First-principles data

Calculations on tetragonal RuIr [P4/nmm] (on the lattice of RuNi) with r²SCAN yield a ρab (phonon-limited, 300 K) of 3.790 μΩ-cm, a c-axis ρe-ph at 300 K of 4.728 μΩ-cm, an EPC constant λ of 0.426 and a mean free path le of conduction electrons at 300 K of 10.45 nm.
With r²SCAN, we obtain for tetragonal Cs2MgH4 [I4/mmm] a V/N of 19.5 A^3/atom. In the lab, Cs2MgH4 (Pnma) shows a volume of 23.59 Å³/atom (diffraction).
With PET-OMAD-S (machine-learned potential), we obtain for tetragonal LuRuZn2 [I4/mmm] a V/N of 15.7 A^3/atom.
Calculations on LiGeP [P3m1] with r²SCAN yield a direction-averaged hole mass mh (harmonic mean) of 0.525 m_e.
With PET-OMAD-S (machine-learned potential), we obtain for hexagonal ordered Rb0.5Cs0.5InSe2 [P-6m2] a C44 of 18.78 GPa, a Poisson's ratio (Voigt–Reuss–Hill average) of 0.301, a vL (polycrystal) of 3.356 km/s, an isotropic aggregate VS of 1.790 km/s and a Debye temperature ΘD from the average sound velocity of 194.0 K.
With PET-OMAD-S (machine-learned potential), we obtain for SrYAgSe3 [Cmcm] a lowest zone-centre optic mode frequency (negative when imaginary) of 40.39 1/cm.
With CAM-B3LYP, we obtain for monoclinic ordered Mg0.2Cd0.2Zn0.6S0.2Se0.8 [Cm] a Debye temperature ΘD from the average sound velocity of 277.5 K.
With GW (G0W0 from PBE), we obtain for rhombohedral BaPbTe2 [R-3m] a calculated direct gap Eg,dir of 2.190 eV.
Calculations on orthorhombic Sc2HfPt3 [Immm] with SevenNet-l3i5 (machine-learned potential) yield a formation energy from the elements of -1.23 eV/atom.
With GGA-PBEsol, we obtain for orthorhombic lanthanum gallium oxide (-1.5% biaxial strain in the (001) plane) an ε(0) of 26.2. In experiments on LaGaO3 (Pnma), the static permittivity is 27 (by microwave measurement, on a polycrystal).
Calculations on tetragonal WPd2Ag [P4/mmm] (+1.5% biaxial strain in the (001) plane, other dimensions held) with LDA+SOC yield a N(E) within ~0.2 eV of EF of 0.489 states/eV per atom and an average vF of 5.200 10⁵ m/s.
Calculations on monoclinic In2C3N6 [C2/m] (-1.5% uniaxial strain along [100]) with r²SCAN+D4 yield a strain energy Es of 0.599 meV/atom and an axial stress under uniaxial loading (tensile positive) of -1.122 GPa.
Calculations on monoclinic barium tellurite (BaTeO3) [P21/m] with PBEsol+D3(BJ) yield a calculated energy gap of 2.40 eV. Measurements on it find an optical gap of 3.8 eV (from a Tauc plot for direct transitions, at an unstated temperature, by diffuse reflectance, on a powder).
With PET-OMat-S (machine-learned potential), we obtain for cubic Ag3VTe4 [P-43m] (+1% biaxial strain in the (110) plane) a strain energy Es of 0.915 meV/atom and a direction-averaged in-plane stress σip (positive for tension) of 0.378 GPa.
Calculations on trigonal ordered In0.25Al0.75Bi [P3m1] with SevenNet-l3i5 (machine-learned potential) yield a C44 of 8.28 GPa, a Poisson's ratio (Voigt–Reuss–Hill average) of 0.381, a vL (polycrystal) of 2.812 km/s, an isotropic aggregate VS of 1.234 km/s and a Debye temperature ΘD from the average sound velocity of 126.6 K.
With HSE, we obtain for orthorhombic ordered PbHf0.5Ti0.5O3 [Imm2] a calculated direct gap Eg,dir of 3.315 eV, a direction-averaged hole mass mh (harmonic mean) of 1.174 m_e, a VRH shear modulus G of 54.30 GPa, a Hill-averaged Young's modulus of 141.5 GPa, a Poisson's ratio (Voigt–Reuss–Hill average) of 0.303 and a vL (polycrystal) of 4.713 km/s.